Relaxed structures from a DFT study of Sc on Zr's site in Pb2ZrTiO6 (R3m)

They can include metastable forms and reference structures, such as a clean host or a free molecule. Learned potentials proposed many of the starting structures, and made any amorphous part.

A periodic cell (36 O, 12 Pb, 1 Sc, 6 Ti and 5 Zr atoms, charge +1), relaxed in DD-RSH-CAM with forces of up to 0.11 eV/Å left:
60
Lattice="5.7339 -6.621 -4.7477 -2.867 8.2762 -4.7477 5.7339 6.621 4.7477" pbc="T T T"
O 4.08 2.348 -7.625
Ti 2.96 1.664 -6.233
O 5.677 -1.652 -5.376
O 1.45 5.725 -5.358
O 4.224 0.794 -5.256
O 2.777 3.257 -5.251
O 4.262 5.827 -5.314
O 7.109 5.764 -5.316
Pb 5.903 3.275 -4.888
Pb 0.213 3.301 -4.808
Pb 3.034 -1.597 -4.747
Pb 8.444 8.23 -4.68
Zr 5.872 -0.051 -3.917
Zr 8.632 4.904 -3.916
Zr 2.923 5.022 -3.882
O 4.341 -0.966 -2.893
O 7.287 -1.038 -2.9
O 7.048 4.055 -2.87
O 1.266 4.19 -2.919
O 8.438 6.636 -2.862
O 2.643 6.835 -2.918
O 7.094 8.958 -2.869
O 3.979 9.125 -2.903
O 5.663 1.655 -2.839
O 4.26 4.045 -2.792
Pb 3.224 1.796 -2.59
Pb 0.111 6.446 -2.478
O 0.835 10.408 -2.541
Pb 5.694 -3.226 -2.439
Pb 8.775 1.794 -2.446
Pb 6.046 6.566 -2.428
Ti 2.869 -1.665 -1.466
Ti 8.618 -1.594 -1.479
Ti 0.007 3.279 -1.518
Ti 5.799 3.291 -1.488
Ti 3.021 8.178 -1.438
O 1.367 7.539 -0.661
O 8.571 -0.04 -0.556
O 7.148 2.428 -0.584
O 1.365 2.519 -0.608
O 4.317 2.467 -0.586
O 10.012 2.454 -0.559
O 2.773 9.865 -0.574
O 3.059 -0.119 -0.468
O 5.71 4.907 -0.527
O 4.262 7.371 -0.515
O 7.135 7.403 -0.55
O 4.345 12.399 -0.504
Pb 5.767 -0.01 -0.223
Pb 3.183 4.817 -0.089
Sc 2.614 1.542 0.607
Zr 8.527 1.669 0.901
Zr 5.85 6.609 0.945
O 2.846 3.245 1.884
O 8.602 3.367 1.901
O 4.263 5.651 1.877
O 7.33 5.744 1.946
O 5.667 8.372 1.867
O 4.282 10.636 1.914
Pb 5.806 3.323 2.299

A periodic cell (36 O, 12 Pb, 1 Sc, 6 Ti and 5 Zr atoms, net moment 1 μB), relaxed in DD-RSH-CAM with forces of up to 0.20 eV/Å left:
60
Lattice="5.7339 -6.621 -4.7477 -2.867 8.2762 -4.7477 5.7339 6.621 4.7477" pbc="T T T"
O 4.178 2.323 -7.615
Ti 2.911 1.699 -6.242
O 5.74 -1.653 -5.365
O 7.153 5.736 -5.38
O 4.27 0.809 -5.317
O 2.864 3.298 -5.315
O 1.441 5.773 -5.35
O 4.307 5.833 -5.322
Pb 2.972 -1.653 -4.719
Pb 0.042 3.274 -4.742
Pb 5.692 3.308 -4.696
Pb 8.531 8.282 -4.717
Zr 5.801 0.005 -3.883
Zr 2.858 4.996 -3.868
Zr 8.625 4.95 -3.89
O 4.332 -0.937 -2.916
O 7.306 -0.904 -2.884
O 5.694 1.74 -2.881
O 1.34 4.071 -2.905
O 4.36 4.102 -2.892
O 7.08 4.072 -2.899
O 8.458 6.678 -2.883
O 2.729 6.76 -2.884
O 4.219 9.009 -2.855
O 7.224 9.07 -2.889
O 1.551 9.231 -2.908
Pb 5.554 -3.247 -2.426
Pb 2.962 1.665 -2.371
Pb 8.77 1.714 -2.408
Pb 5.928 6.633 -2.408
Pb 0.019 6.678 -2.395
Pb 2.287 11.283 -2.371
Ti 2.785 -1.678 -1.475
Ti 8.507 -1.602 -1.507
Ti 0.034 3.323 -1.496
Ti 5.775 3.314 -1.481
Ti 2.935 8.191 -1.508
O 2.982 -0.008 -0.585
O 8.666 -0.007 -0.594
O 1.414 2.487 -0.596
O 4.332 2.532 -0.593
O 7.157 2.475 -0.565
O 10.041 2.506 -0.585
O 5.761 4.965 -0.584
O 1.41 7.49 -0.615
O 7.144 7.476 -0.587
O 2.852 9.941 -0.63
O 4.252 7.43 -0.547
O 4.357 12.477 -0.479
Pb 5.562 0.065 -0.036
Pb 2.991 4.892 -0.002
Sc 2.718 1.61 0.814
Zr 8.533 1.654 0.904
Zr 5.802 6.582 0.906
O 4.275 5.698 1.841
O 2.988 3.388 1.851
O 8.661 3.405 1.88
O 7.345 5.781 1.89
O 5.679 8.352 1.86
O 4.356 10.674 1.859

A periodic cell (36 O, 12 Pb, 1 Sc, 6 Ti and 5 Zr atoms, charge -1), relaxed in DD-RSH-CAM with forces of up to 0.12 eV/Å left:
60
Lattice="5.7339 -6.621 -4.7477 -2.867 8.2762 -4.7477 5.7339 6.621 4.7477" pbc="T T T"
O 4.15 2.378 -7.607
Ti 2.929 1.681 -6.252
O 5.706 -1.665 -5.342
O 4.259 0.831 -5.308
O 2.78 3.299 -5.326
O 1.449 5.814 -5.348
O 4.322 5.769 -5.305
O 7.14 5.791 -5.333
Pb 2.98 -1.644 -4.729
Pb 0.081 3.263 -4.75
Pb 5.774 3.328 -4.729
Pb 8.53 8.303 -4.714
Zr 5.797 0.009 -3.868
Zr 8.644 4.946 -3.908
Zr 2.886 4.981 -3.874
O 4.277 -0.893 -2.911
O 7.255 -0.926 -2.881
O 5.737 1.753 -2.884
O 4.327 4.046 -2.881
O 1.314 4.107 -2.907
O 7.035 4.137 -2.906
O 2.752 6.72 -2.873
O 8.48 6.683 -2.882
O 7.185 9.027 -2.907
O 1.489 9.098 -2.903
O 4.18 9.057 -2.853
Pb 2.535 11.411 -2.492
Pb 5.572 -3.254 -2.417
Pb 8.8 1.639 -2.423
Pb 2.964 1.697 -2.35
Pb 5.946 6.619 -2.439
Pb 0.109 6.7 -2.415
Ti 2.793 -1.66 -1.483
Ti 8.561 -1.663 -1.483
Ti 0.036 3.326 -1.498
Ti 5.781 3.309 -1.494
Ti 2.922 8.247 -1.501
O 2.93 -0.019 -0.583
O 8.631 -0.012 -0.587
O 1.434 2.514 -0.595
O 4.354 2.476 -0.587
O 7.173 2.514 -0.572
O 10.071 2.456 -0.588
O 5.72 4.958 -0.579
O 7.139 7.447 -0.594
O 1.403 7.452 -0.599
O 2.777 9.92 -0.588
O 4.251 7.478 -0.54
O 4.356 12.433 -0.497
Pb 5.513 0.043 -0.01
Pb 2.943 4.891 0.038
Sc 2.766 1.642 0.871
Zr 8.525 1.642 0.874
Zr 5.798 6.58 0.878
O 5.716 8.354 1.848
O 2.983 3.414 1.864
O 8.702 3.394 1.863
O 7.301 5.735 1.882
O 4.225 5.792 1.851
O 4.327 10.643 1.871

A periodic cell (36 O, 12 Pb, 1 Sc, 6 Ti and 5 Zr atoms, net moment 1 μB), relaxed in DD-RSH-CAM:
60
Lattice="5.7339 -6.621 -4.7477 -2.867 8.2762 -4.7477 5.7339 6.621 4.7477" pbc="T T T"
O 4.164 2.369 -7.619
Ti 2.911 1.706 -6.256
O 5.701 -1.663 -5.35
O 2.756 3.308 -5.351
O 1.458 5.864 -5.352
O 4.253 0.827 -5.311
O 4.335 5.736 -5.27
O 7.15 5.795 -5.324
Pb 3.024 -1.581 -4.8
Pb 5.746 3.311 -4.748
Pb 8.555 8.28 -4.728
Zr 5.805 0.012 -3.856
Zr 8.629 4.941 -3.906
Zr 2.798 5.003 -3.898
O 4.285 -0.948 -2.956
O 7.236 -0.956 -2.855
O 1.252 4.126 -2.944
O 6.97 4.127 -2.914
O 2.789 6.704 -2.85
O 8.486 6.664 -2.878
O 1.462 9.041 -2.899
O 7.183 8.985 -2.898
O 4.183 9.065 -2.87
O 5.687 1.724 -2.827
O 4.152 3.864 -2.85
Pb 5.94 6.668 -2.456
Pb 5.639 -3.189 -2.428
Pb 8.883 1.598 -2.443
Pb 0.073 6.765 -2.412
Pb 3.118 1.84 -2.202
Ti 2.787 -1.727 -1.576
Ti 8.572 -1.671 -1.464
Ti 5.866 3.318 -1.463
Ti 0.037 3.356 -1.522
Ti 2.915 8.25 -1.503
O 2.939 0.082 -0.722
O 1.518 2.57 -0.651
O 8.627 -0.025 -0.571
O 10.112 2.437 -0.577
O 7.21 2.532 -0.552
O 5.707 4.965 -0.601
O 7.141 7.447 -0.596
O 1.399 7.469 -0.578
O 2.766 9.935 -0.598
O 4.404 2.489 -0.505
O 4.253 7.499 -0.543
O 4.362 12.467 -0.501
Pb 5.576 0.058 0.009
Pb 2.955 4.92 0.039
Pb 5.78 9.841 -0.028
Zr 8.567 1.646 0.877
Sc 2.786 1.667 0.904
Zr 5.819 6.574 0.875
O 7.296 5.679 1.845
O 5.709 8.349 1.839
O 2.98 3.411 1.891
O 8.697 3.379 1.908
O 4.227 5.8 1.864
O 4.292 10.621 1.887
Pb 5.425 3.152 2.259

A periodic cell (36 O, 12 Pb, 1 Sc, 6 Ti and 5 Zr atoms, charge +3), relaxed in DD-RSH-CAM with forces of up to 0.16 eV/Å left:
60
Lattice="5.7339 -6.621 -4.7477 -2.867 8.2762 -4.7477 5.7339 6.621 4.7477" pbc="T T T"
O 4.14 2.526 -7.58
Pb 2.78 4.802 -7.202
Ti 2.988 1.686 -6.258
O 5.567 -1.637 -5.327
O 2.744 3.312 -5.295
O 1.333 5.725 -5.32
O 4.31 5.744 -5.344
O 7.119 5.815 -5.319
O 4.201 0.856 -5.238
Pb 3.121 -1.649 -4.914
Pb 5.873 3.236 -4.839
Pb 0.092 3.495 -4.844
Pb 5.691 -6.45 -4.71
Zr 5.868 -0.066 -3.887
Zr 2.905 5.05 -3.906
Zr 8.553 4.979 -3.826
O 4.15 -0.84 -2.865
O 5.631 1.69 -2.911
O 1.25 4.171 -2.854
O 2.656 6.772 -2.866
O 7.149 9.056 -2.887
O 1.529 9.275 -2.87
O 7.293 -1.007 -2.846
O 4.243 4.039 -2.841
O 7.038 4.045 -2.827
O 8.478 6.723 -2.824
O 4.195 9.039 -2.762
Pb 3.22 1.79 -2.704
O 1.282 10.647 -2.679
Pb 8.787 1.927 -2.523
Pb 0.187 6.55 -2.472
Pb 5.963 6.844 -2.512
Ti 2.972 -1.621 -1.582
Ti 0.056 3.304 -1.512
Ti 5.731 3.355 -1.497
Ti 8.47 -1.479 -1.412
Ti 2.948 8.298 -1.439
O 4.245 2.408 -0.683
O 9.948 2.538 -0.558
O 5.572 4.914 -0.551
O 1.352 7.43 -0.599
O 4.202 12.221 -0.649
O 2.801 -0.125 -0.528
O 8.52 0 -0.486
O 7.005 2.434 -0.484
O 1.303 2.539 -0.46
O 7.098 7.444 -0.54
O 4.163 7.316 -0.444
O 2.738 9.793 -0.425
Pb 3.149 5.049 -0.309
Pb 5.75 0.271 -0.107
Sc 2.766 1.54 0.558
Zr 5.803 6.721 0.8
Zr 8.503 1.756 0.888
O 4.204 5.342 1.844
O 8.638 3.427 1.886
O 4.253 10.656 1.907
O 6.991 5.5 1.95
O 5.603 8.322 1.955
Pb 5.659 3.894 2.523

A periodic cell (36 O, 12 Pb, 1 Sc, 6 Ti and 5 Zr atoms, charge +2, net moment 1 μB), relaxed in DD-RSH-CAM with forces of up to 0.15 eV/Å left:
60
Lattice="5.7339 -6.621 -4.7477 -2.867 8.2762 -4.7477 5.7339 6.621 4.7477" pbc="T T T"
O 4.139 2.346 -7.632
Ti 2.99 1.671 -6.257
O 5.654 -1.652 -5.369
O 1.44 5.699 -5.36
O 2.794 3.257 -5.264
O 7.117 5.812 -5.299
O 4.264 5.854 -5.317
O 4.218 0.788 -5.248
Pb 3.046 -1.595 -4.801
Pb 0.211 3.307 -4.813
Pb 5.867 3.219 -4.724
Pb 8.474 8.213 -4.685
Zr 5.873 -0.087 -3.909
Zr 8.624 4.905 -3.933
Zr 2.918 5.028 -3.896
O 4.31 -0.992 -2.89
O 7.29 -1.035 -2.892
O 5.646 1.666 -2.869
O 7.047 4.042 -2.859
O 1.278 4.169 -2.918
O 8.459 6.636 -2.852
O 2.653 6.82 -2.906
O 7.136 8.972 -2.87
O 4.019 9.093 -2.887
O 4.264 4.019 -2.82
Pb 3.208 1.816 -2.641
Pb 8.775 1.831 -2.463
Pb 0.101 6.467 -2.478
O 0.782 10.496 -2.532
Pb 5.653 -3.253 -2.431
Pb 6.065 6.581 -2.44
Ti 2.91 -1.647 -1.488
Ti 8.635 -1.562 -1.458
Ti -0.004 3.287 -1.529
Ti 5.767 3.278 -1.439
Ti 3.025 8.187 -1.429
O 1.328 2.497 -0.618
O 4.277 2.458 -0.572
O 9.986 2.488 -0.558
O 1.388 7.497 -0.64
O 2.788 9.84 -0.557
O 3.023 -0.134 -0.486
O 8.55 -0.015 -0.547
O 7.109 2.423 -0.55
O 5.673 4.899 -0.52
O 4.235 7.321 -0.494
O 7.136 7.398 -0.541
O 4.332 12.379 -0.538
Pb 5.853 -0.022 -0.19
Pb 3.186 5 -0.165
Sc 2.604 1.534 0.5
Zr 8.557 1.657 0.894
Zr 5.852 6.618 0.937
O 2.839 3.192 1.936
O 8.569 3.351 1.912
O 4.248 5.599 1.857
O 5.638 8.361 1.881
O 4.279 10.641 1.904
O 7.282 5.688 1.952
Pb 5.997 3.43 2.299

A periodic cell (36 O, 12 Pb, 1 Sc, 6 Ti and 5 Zr atoms, charge +3), relaxed in DD-RSH-CAM with forces of up to 0.11 eV/Å left:
60
Lattice="5.7339 -6.621 -4.7477 -2.867 8.2762 -4.7477 5.7339 6.621 4.7477" pbc="T T T"
O 3.645 -0.086 -7.697
O 3.971 2.662 -7.661
Ti 2.858 1.807 -6.274
O 4.518 1.076 -5.459
O 2.623 3.337 -5.358
O 1.491 6.059 -5.373
O 5.454 -1.623 -5.235
O 4.386 5.674 -5.198
O 7.229 5.876 -5.227
Pb 2.873 -1.586 -4.839
Pb 5.809 3.316 -4.832
Zr 8.668 4.816 -3.863
Zr 2.764 5.064 -3.872
Zr 5.762 0.107 -3.821
O 0.759 1.753 -2.976
O 3.156 -3.172 -2.895
O 3.919 -0.15 -2.944
O 5.977 1.867 -2.889
O 3.69 3.535 -2.87
O 0.952 4.915 -2.857
O 1.087 8.478 -2.943
O 7.145 -0.894 -2.783
O 6.998 4.297 -2.825
O 3.172 6.689 -2.79
O 7.136 8.809 -2.847
O 4.09 9.207 -2.806
Pb 5.811 -3.314 -2.478
Pb 5.831 6.575 -2.496
Pb 8.629 1.403 -2.424
Pb -0.012 6.747 -2.276
Pb 2.839 1.674 -2.197
Ti 2.788 -1.733 -1.547
Ti 2.987 8.191 -1.46
Ti 8.602 -1.722 -1.4
Ti 5.841 3.221 -1.426
Ti -0.098 3.401 -1.427
O 2.525 0.073 -0.713
O 1.543 2.743 -0.663
O 7.357 7.234 -0.684
O 4.375 2.245 -0.591
O 5.561 4.912 -0.589
O 1.488 7.26 -0.604
O 2.663 9.86 -0.566
O 4.41 12.207 -0.65
O 8.511 -0.022 -0.509
O 10.197 2.354 -0.54
O 7.198 2.582 -0.479
O 4.391 7.643 -0.455
Pb 0.064 -0.019 -0.073
Pb 5.73 9.873 -0.084
Pb 5.619 -0.007 -0.029
Pb 2.899 4.88 0.033
Zr 5.832 6.554 0.836
Sc 2.765 1.649 0.906
Zr 8.594 1.615 0.927
O 7.147 5.451 1.816
O 4.339 10.297 1.84
O 4.252 5.932 1.922
O 2.975 3.429 1.956
Pb 5.669 3.354 2.303

A periodic cell (36 O, 12 Pb, 6 Ti and 6 Zr atoms), relaxed in DD-RSH-CAM with forces of up to 0.12 eV/Å left:
60
Lattice="5.7339 -6.621 -4.7477 -2.867 8.2762 -4.7477 5.7339 6.621 4.7477" pbc="T T T"
O 4.237 2.424 -7.646
Ti 2.932 1.654 -6.254
O 5.764 -1.666 -5.355
O 2.89 3.308 -5.355
O 1.466 5.8 -5.357
O 7.193 5.785 -5.359
O 4.313 0.821 -5.338
O 4.343 5.789 -5.339
Pb 2.935 -1.629 -4.744
Pb 0.029 3.303 -4.741
Pb 5.78 3.334 -4.74
Pb 2.899 8.27 -4.745
Zr 5.801 -0.001 -3.874
Zr 2.903 4.956 -3.867
Zr 8.641 4.978 -3.879
O 4.247 -0.867 -2.905
O 7.286 -0.908 -2.884
O 5.723 1.739 -2.896
O 1.356 4.096 -2.9
O 4.401 4.067 -2.899
O 7.115 4.056 -2.912
O 2.844 6.71 -2.899
O 8.589 6.715 -2.899
O 1.538 9.036 -2.898
O 4.256 9.016 -2.905
O 7.258 9.037 -2.902
Pb 5.759 -3.307 -2.397
Pb 3.021 1.65 -2.412
Pb 8.712 1.747 -2.415
Pb 0.124 6.638 -2.407
Pb 5.825 6.705 -2.409
Ti 2.902 -1.658 -1.502
Ti 8.619 -1.634 -1.504
Ti 0.076 3.307 -1.495
Ti 5.793 3.328 -1.504
Ti 2.92 8.292 -1.507
O 2.917 -0.009 -0.61
O 8.646 -0.016 -0.595
O 1.459 2.488 -0.59
O 4.346 2.479 -0.597
O 7.199 2.491 -0.606
O 10.083 2.467 -0.6
O 5.767 4.955 -0.6
O 1.471 7.446 -0.598
O 4.327 7.458 -0.599
O 7.204 7.456 -0.603
O 2.901 9.922 -0.614
O 4.343 12.418 -0.585
Pb 0.015 0.02 0.002
Pb 2.941 4.96 0.006
Zr 2.903 1.649 0.87
Zr 8.629 1.668 0.867
Zr 5.785 6.62 0.875
O 2.917 3.396 1.841
O 8.642 3.407 1.848
O 4.264 5.722 1.837
O 5.749 8.369 1.847
O 4.371 10.659 1.846
O 7.276 5.722 1.854
Pb 5.736 3.372 2.346

A periodic cell (36 O, 12 Pb, 1 Sc, 6 Ti and 5 Zr atoms, charge +3), relaxed in HSE06 with forces of up to 0.11 eV/Å left:
60
Lattice="5.7339 -6.621 -4.7477 -2.867 8.2762 -4.7477 5.7339 6.621 4.7477" pbc="T T T"
O 4.152 2.548 -7.568
Pb 2.78 4.802 -7.228
Ti 2.997 1.696 -6.255
O 5.554 -1.637 -5.321
O 2.729 3.314 -5.279
O 1.338 5.73 -5.307
O 4.322 5.72 -5.35
O 7.132 5.811 -5.309
O 4.206 0.861 -5.222
Pb 3.105 -1.648 -4.928
Pb 0.097 3.486 -4.861
Pb 5.867 3.245 -4.839
Pb 5.691 -6.45 -4.729
Zr 5.868 -0.058 -3.895
Zr 2.907 5.054 -3.911
Zr 8.561 4.984 -3.831
O 7.289 -1.036 -2.863
O 4.157 -0.827 -2.859
O 5.636 1.692 -2.896
O 1.251 4.178 -2.853
O 2.651 6.777 -2.87
O 7.156 9.055 -2.879
O 1.516 9.264 -2.856
O 4.237 4.046 -2.822
O 7.033 4.06 -2.824
O 8.493 6.729 -2.823
O 4.193 9.038 -2.76
Pb 3.205 1.789 -2.715
O 1.263 10.636 -2.656
Pb 8.783 1.921 -2.55
Pb 0.175 6.544 -2.497
Pb 5.97 6.831 -2.533
Ti 2.985 -1.611 -1.581
Ti 0.052 3.308 -1.513
Ti 5.731 3.36 -1.488
Ti 8.476 -1.492 -1.426
Ti 2.948 8.297 -1.442
O 4.24 2.404 -0.671
O 1.342 7.432 -0.605
O 4.218 12.218 -0.643
O 2.783 -0.12 -0.507
O 8.515 -0.009 -0.489
O 7.004 2.432 -0.469
O 9.947 2.53 -0.546
O 5.577 4.928 -0.549
O 7.1 7.449 -0.538
O 1.302 2.558 -0.442
O 4.152 7.311 -0.431
O 2.734 9.791 -0.409
Pb 3.134 5.038 -0.327
Pb 5.74 0.268 -0.136
Sc 2.767 1.556 0.563
Zr 5.798 6.716 0.795
Zr 8.51 1.754 0.887
O 4.205 5.34 1.833
O 8.658 3.424 1.895
O 7.016 5.503 1.94
O 4.253 10.657 1.913
O 5.6 8.313 1.97
Pb 5.68 3.88 2.501

A periodic cell (36 O, 12 Pb, 1 Sc, 6 Ti and 5 Zr atoms, net moment 1 μB), relaxed in HSE06:
60
Lattice="5.7339 -6.621 -4.7477 -2.867 8.2762 -4.7477 5.7339 6.621 4.7477" pbc="T T T"
O 4.191 2.324 -7.614
Ti 2.914 1.699 -6.241
O 5.734 -1.648 -5.356
O 7.162 5.742 -5.365
O 4.268 0.802 -5.305
O 2.857 3.302 -5.304
O 1.451 5.773 -5.343
O 4.311 5.822 -5.305
Pb 0.045 3.27 -4.762
Pb 2.969 -1.644 -4.741
Pb 5.697 3.312 -4.721
Pb 8.529 8.283 -4.737
Zr 5.8 0.007 -3.887
Zr 8.622 4.948 -3.894
Zr 2.859 4.993 -3.873
O 4.327 -0.934 -2.907
O 7.298 -0.908 -2.881
O 5.687 1.74 -2.875
O 1.337 4.076 -2.9
O 4.355 4.098 -2.884
O 7.076 4.073 -2.894
O 8.457 6.678 -2.877
O 2.726 6.756 -2.879
O 4.224 9.008 -2.854
O 7.226 9.072 -2.884
O 1.547 9.217 -2.907
Pb 5.552 -3.243 -2.452
Pb 2.961 1.669 -2.396
Pb 8.769 1.72 -2.431
Pb 5.927 6.631 -2.431
Pb 0.016 6.672 -2.424
Pb 2.321 11.307 -2.411
Ti 2.791 -1.676 -1.473
Ti 8.507 -1.604 -1.503
Ti 0.035 3.322 -1.492
Ti 5.77 3.313 -1.478
Ti 2.935 8.192 -1.506
O 2.987 -0.004 -0.575
O 8.67 -0.008 -0.579
O 1.415 2.484 -0.582
O 4.326 2.526 -0.581
O 7.158 2.472 -0.561
O 10.039 2.502 -0.573
O 5.752 4.97 -0.579
O 1.402 7.493 -0.608
O 7.138 7.476 -0.579
O 2.856 9.949 -0.622
O 4.25 7.429 -0.53
O 4.362 12.477 -0.464
Pb 5.56 0.066 -0.051
Pb 2.988 4.881 -0.017
Sc 2.726 1.607 0.812
Zr 8.534 1.656 0.895
Zr 5.801 6.579 0.902
O 2.982 3.383 1.853
O 8.67 3.404 1.885
O 4.269 5.708 1.853
O 7.345 5.785 1.898
O 5.679 8.35 1.868
O 4.348 10.668 1.869

A periodic cell (36 O, 12 Pb, 1 Sc, 6 Ti and 5 Zr atoms, charge +3), relaxed in DD-RSH-CAM with forces of up to 0.16 eV/Å left:
60
Lattice="5.7339 -6.621 -4.7477 -2.867 8.2762 -4.7477 5.7339 6.621 4.7477" pbc="T T T"
O 4.148 2.54 -7.568
Pb 2.87 4.809 -7.179
Ti 2.984 1.688 -6.249
O 1.343 5.669 -5.379
O 4.333 5.707 -5.378
O 7.147 5.803 -5.352
O 5.589 -1.638 -5.338
O 2.761 3.287 -5.27
O 4.194 0.814 -5.248
Pb 3.076 -1.621 -4.916
Pb 5.872 3.271 -4.838
Pb 0.107 3.475 -4.833
Pb 5.665 -6.464 -4.676
Zr 5.867 -0.07 -3.893
Zr 2.897 5.044 -3.9
Zr 8.565 4.993 -3.843
O 7.321 -1.04 -2.88
O 4.157 -0.943 -2.895
O 5.618 1.675 -2.938
O 7.014 4.058 -2.86
O 1.25 4.186 -2.876
O 2.639 6.773 -2.904
O 7.142 9.112 -2.859
O 1.536 9.296 -2.87
O 4.245 4.04 -2.841
O 8.443 6.743 -2.831
O 4.175 8.984 -2.797
Pb 3.209 1.824 -2.699
O 1.341 10.675 -2.708
Pb 8.733 1.961 -2.494
Pb 0.163 6.524 -2.471
Pb 5.954 6.779 -2.472
Ti 2.968 -1.613 -1.569
Ti 0.032 3.301 -1.486
Ti 5.728 3.351 -1.486
Ti 8.519 -1.495 -1.427
Ti 2.947 8.297 -1.448
O 4.259 2.399 -0.692
O 7.037 2.396 -0.561
O 1.367 7.403 -0.606
O 4.207 12.312 -0.574
O 2.869 -0.13 -0.512
O 8.541 -0.02 -0.492
O 1.318 2.552 -0.462
O 9.948 2.562 -0.508
O 5.623 4.909 -0.542
O 4.159 7.296 -0.465
O 7.092 7.456 -0.534
O 2.762 9.793 -0.434
Pb 3.118 5.073 -0.264
Pb 5.746 0.228 -0.107
Sc 2.782 1.546 0.555
Zr 5.786 6.749 0.833
Zr 8.482 1.741 0.907
O 4.247 5.34 1.832
O 8.278 3.422 1.904
O 4.23 10.681 1.944
O 7.006 5.63 2.009
O 5.589 8.363 1.955
Pb 5.784 3.898 2.486
